First-principles data

Calculations on monoclinic Ca-La-Zn compound CaLaZn (Cm, monoclinic) with HSE06 yield a DOS within ~0.4 eV of E<sub>F</sub> of 0.823 states/eV per atom.
Calculations on tetragonal Nb-Co-Al compound NbCo<sub>3</sub>Al<sub>2</sub> (P4/mmm, tetragonal) with optB88-vdW yield a DOS within ~0.4 eV of E<sub>F</sub> of 0.611 states/eV per atom.
With r2SCAN+SOC, we obtain for Zr6AuSn (Pm-3) a DOS within ~0.4 eV of E<sub>F</sub> of 0.794 states/eV per atom.
Calculations on La3GeSe2 (C2/m) with PBEsol yield a DOS within ~0.4 eV of E<sub>F</sub> of 0.386 states/eV per atom.
Calculations on monoclinic P<sub>3</sub>Se<sub>2</sub>TeY<sub>6</sub> (C2/m, monoclinic) (fixed Sc<sub>6</sub>P<sub>3</sub>TeSe<sub>2</sub> cell) with LDA yield a DOS within ~0.4 eV of E<sub>F</sub> of 0.302 states/eV per atom.
Calculations on orthorhombic Mo-Sn-Pb compound MoSnPb (Ima2, orthorhombic) with r2SCAN+SOC yield a DOS within ~0.4 eV of E<sub>F</sub> of 0.493 states/eV per atom and a formation energy referenced to the I4/mcm phases of MoSn<sub>2</sub> and MoPb<sub>2</sub> of 16.02 meV per atom.
With r²SCAN, we obtain for orthorhombic Cr-Ni-Au-Pd compound Cr<sub>2</sub>Ni<sub>3</sub>AuPd<sub>2</sub> (Fmmm, orthorhombic) a DOS within ~0.4 eV of E<sub>F</sub> of 1.054 states/eV per atom, a degree of spin polarisation around E<sub>F</sub> of 79.17 %, a maximum local spin moment of 3.319 μ_B and a formation energy referenced to the P4/mmm phases of CrAu<sub>2</sub>Pd and CrNi<sub>2</sub>Pd of 56.63 meV per atom.
Calculations on TiTa5C6 (P-3m1) with PBEsol yield a DOS within ~0.4 eV of E<sub>F</sub> of 0.307 states/eV per atom, a G<sub>Hill</sub> of 219.4 GPa, an E<sub>VRH</sub> of 538.5 GPa, a C<sub>11</sub> of 609.4 GPa, a C<sub>12</sub> of 171.1 GPa and a C<sub>13</sub> of 209.3 GPa. As measured, TiTa5C6 (alloy, Fm-3m) has a Young's modulus of 544 GPa.
With r²SCAN, we obtain for orthorhombic ordered WSi<sub>0.25</sub>Ge<sub>1.75</sub> (Imm2, orthorhombic) a DOS within ~0.4 eV of E<sub>F</sub> of 0.207 states/eV per atom, a maximum phonon frequency at Γ (simulation cell) of 349.2 1/cm and a formation energy referenced to the I4/mmm phases of WSi<sub>2</sub> and WGe<sub>2</sub> of 10.53 meV per atom.
Calculations on Au2Ag2In3Sn5 (Fmm2) with TM yield a DOS within ~0.4 eV of E<sub>F</sub> of 0.392 states/eV per atom.
With BEEF-vdW, we obtain for hexagonal CMoNTi (P-6, hexagonal) (fixed ZrMoCN cell) a DOS within ~0.4 eV of E<sub>F</sub> of 0.492 states/eV per atom.
With optB88-vdW, we obtain for tetragonal Pb<sub>2</sub>NiN<sub>2</sub> (lead nickel nitride) (I4/mmm, tetragonal) (fixed Ca<sub>2</sub>NiN<sub>2</sub> cell) a DOS within ~0.4 eV of E<sub>F</sub> of 0.780 states/eV per atom.
Calculations on Zr8Pt2AgAu (I4/mmm) (-0.8% biaxial strain in the (100) plane) with r2SCAN+SOC yield a DOS within ~0.4 eV of E<sub>F</sub> of 0.594 states/eV per atom.
Calculations on monoclinic HfS<sub>2</sub>Se<sub>2</sub>Ta (P2/m, monoclinic) with optB86b-vdW yield a DOS within ~0.4 eV of E<sub>F</sub> of 0.396 states/eV per atom.
Calculations on Y2HfN2 (C2/m) with rVV10 yield a DOS within ~0.4 eV of E<sub>F</sub> of 0.627 states/eV per atom and a maximum phonon frequency at Γ (simulation cell) of 469.8 1/cm.
Calculations on Ag3AsO4 (P-43n) with PBEsol yield a DOS within ~0.4 eV of E<sub>F</sub> of 0.316 states/eV per atom.
With LDA, we obtain for trigonal Sc-Ru-Rh compound Sc<sub>3</sub>RuRh<sub>2</sub> (P-3m1, trigonal) a DOS within ~0.4 eV of E<sub>F</sub> of 0.364 states/eV per atom and a formation energy referenced to the Pm-3m phases of ScRh and ScRu of -34.62 meV per atom.
With r²SCAN, we obtain for Ba2MgInZn2Ga4 (C222) a DOS within ~0.4 eV of E<sub>F</sub> of 0.370 states/eV per atom, a maximum phonon frequency at Γ (simulation cell) of 241.6 1/cm and a formation energy referenced to the I-4m2 phases of BaMgZnGa<sub>2</sub> and BaInZnGa<sub>2</sub> of -12.33 meV per atom.
With r2SCAN+SOC, we obtain for Zr2Ti3VC6 (P4/mmm) a DOS within ~0.4 eV of E<sub>F</sub> of 0.272 states/eV per atom.
With LDA, we obtain for 1T-NbS2 (P-3m1) a DOS within ~0.4 eV of E<sub>F</sub> of 0.538 states/eV per atom.
Calculations on tetragonal Zr-Sc-Ru-Pd compound Zr<sub>3</sub>Sc<sub>3</sub>Ru<sub>2</sub>Pd<sub>4</sub> (I4/mmm, tetragonal) (-1.6% equibiaxial strain in (110)) with r²SCAN yield a DOS within ~0.4 eV of E<sub>F</sub> of 0.639 states/eV per atom, an energy relative to the unstrained structure of 7.429 meV per atom and a mean in-plane stress σ<sub>∥</sub> (positive = tensile) of -4.213 GPa.
With optB86b-vdW, we obtain for trigonal CNb<sub>2</sub> (P-3m1, trigonal) a DOS within ~0.4 eV of E<sub>F</sub> of 0.523 states/eV per atom.
Calculations on orthorhombic La<sub>4</sub>Cu<sub>2</sub>AuGe (lanthanum copper gold germanide) (Pmm2, orthorhombic) with optB88-vdW yield a DOS within ~0.4 eV of E<sub>F</sub> of 1.051 states/eV per atom.
With HSE06, we obtain for B2 ruthenium monosilicide a DOS within ~0.4 eV of E<sub>F</sub> of 0.116 states/eV per atom.
Calculations on Al4Fe3MnY2C2 (No. 69) with r²SCAN yield a DOS within ~0.4 eV of E<sub>F</sub> of 0.553 states/eV per atom.
With r²SCAN, we obtain for orthorhombic CaCoFePSi (Imm2, orthorhombic) a DOS within ~0.4 eV of E<sub>F</sub> of 0.431 states/eV per atom, a maximum phonon frequency at Γ (simulation cell) of 418.8 1/cm and a formation energy referenced to the I4mm phases of CaCo<sub>2</sub>SiP and CaFe<sub>2</sub>SiP of -25.07 meV per atom.
Calculations on TaW3V4Ge4 (I4mm) with r²SCAN yield a DOS within ~0.4 eV of E<sub>F</sub> of 0.636 states/eV per atom and a maximum phonon frequency at Γ (simulation cell) of 337.1 1/cm.
With r²SCAN, we obtain for orthorhombic Ta-Co-Ni compound TaCoNi<sub>2</sub> (Fmmm, orthorhombic) (remark: doubtful: a missing or small moment may come from starting with too little spin, or none) a DOS within ~0.4 eV of E<sub>F</sub> of 1.057 states/eV per atom.
Calculations on monoclinic ordered Ta<sub>3</sub>ZnGa<sub>0.5</sub>Al<sub>1.5</sub> (C2, monoclinic) with AM05 yield a DOS within ~0.4 eV of E<sub>F</sub> of 0.425 states/eV per atom.
With HISS, we obtain for orthorhombic La-Rh-Ga compound LaRhGa (Amm2, orthorhombic) a DOS within ~0.4 eV of E<sub>F</sub> of 0.540 states/eV per atom.
With BEEF-vdW, we obtain for monoclinic Ga<sub>3</sub>ScSe<sub>4</sub>Te<sub>2</sub> (C2, monoclinic) a DOS within ~0.4 eV of E<sub>F</sub> of 0.404 states/eV per atom.
With PBEsol, we obtain for GeC (Ama2) a DOS within ~0.4 eV of E<sub>F</sub> of 0.252 states/eV per atom and a maximum phonon frequency at Γ (simulation cell) of 1369 1/cm.